Calculated properties

crystal  space group  observed  theory  volume [Å³ per atom]
NiPdAuZn  F-43m  -  r2SCAN  14.0
Li4RhZrO6  C2  -  r2SCAN  9.5
TiNi12Ge3  P4/mmm  -  r2SCAN  11.1
C6H7O3F  P1  volume = 8.39 Å³/atom (150 K, diffraction)  r2SCAN+rVV10  7.9
ScIr2Ga2  P4/mbm  -  r2SCAN  15.4
CaPdTeO6  P-31c  -  r2SCAN  12.9
Ce6Ru2Hg  C2/m  -  r2SCAN  24.8
Cu4Au3Ga2  C2/m  -  r2SCAN  14.5